compound  space group  case  theory  remark  result  experiment
AgZn4  No. 87  -  SevenNet-0 (machine-learned potential)  without LO-TO splitting  highest zone-center phonon frequency 136 cm-1  -
ScZrGe  P4/nmm  (001) surface, 15.0 Å film  PET-OMAD-S (machine-learned potential)  -  surface energy 0.95 J/m2  -
BaSrCu2Ge6  No. 38  -  DFT-PBEsol  -  calculated band gap 0.00 eV  -
monoclinic LaNbO4  -  -  DFT-r2SCAN  doubtful: the cell's symmetry or starting geometry may have kept it from a lower structure  calculated widest gap near the Fermi level 4.616 eV; calculated gap between filled and empty levels 4.616 eV  optical gap = 4.35 eV (from a fit that allows for excitons, at an unstated temperature, by diffuse reflectance, on a powder)
Rb2ScAgF6  R-3  -  DFT-HSE06  -  calculated band gap 5.32 eV  -
HfSSe  No. 15  2D sheet, 1L  HSE06+D3  -  electron affinity 4.84 eV  -
In2Ga4Te3S3  No. 8  2D sheet, 2-layer slab  MACE-MPA-0+D3(BJ) (machine-learned potential)  -  cleavage energy 0.31 J/m2  -
In2Al2As3Sb  No. 25  substitutional P impurity at the As site (P_As) (site 3 of 3), 1 out of 12  DFT-r2SCAN  -  calculated widest gap near the Fermi level 0.812 eV; calculated gap between filled and empty levels 0.812 eV  -
NbPd2  No. 139  (1 0 0)-oriented surface, 6.7 Å thick film  DFT-HSE06  doubtful: it includes the strain energy of another functional's geometry  surface energy 2.54 J/m2  -
MnZnF4  No. 14  (0 1 0)-oriented surface, 4.8 Å thick film  DFT-PBEsol  not the ground state  net magnetic moment 0.83 μB/atom  -
In2TeSe  Cm  sheet, 4 layers  HSE06+D3  doubtful  ionization energy 5.46 eV  -
CsRbHgSn  No. 38  neutral Sn vacancy defect (v_Sn) (6-fold site), 32-atom host supercell, chemical potentials taken from the elemental phases  DFT-r2SCAN  doubtful  formation energy 1.50 eV  -
Mn5Si  No. 123  (1 1 0)-oriented surface, 5.8 Å thick film  DFT-r2SCAN  -  density of states within about 0.2 eV of the Fermi level 0.615 states/eV per atom; spin polarisation near the Fermi level -41.84 %; largest spin moment on one atom 4.052 μB  -
Cr3Ni  No. 223  substitutional Au impurity at the Ni site (Au_Ni), 1 out of 8  DFT-r2SCAN  -  lattice constant a 4.491 Å; mean distance from the doped site to its 12 nearest neighbours 2.610 Å; change in volume per atom 2.185 %  -
Ga7P4As2Sb  No. 8  neutral Ga vacancy defect (v_Ga) (site 2 of 7), 42-atom simulation cell  DFT-HSE06  -  calculated widest gap near the Fermi level 0.450 eV; calculated gap between filled and empty levels 0.000 eV; largest spin moment on one atom 0.267 μB  -
Fe5CoNi4  -  (110) thin film, film thickness ca. 8 Å, Miller indices {310} in the underlying tetragonal lattice, Pt substitution at the outermost Fe positions  DFT-HSE06  -  largest spin moment on one atom 3.382 μB  -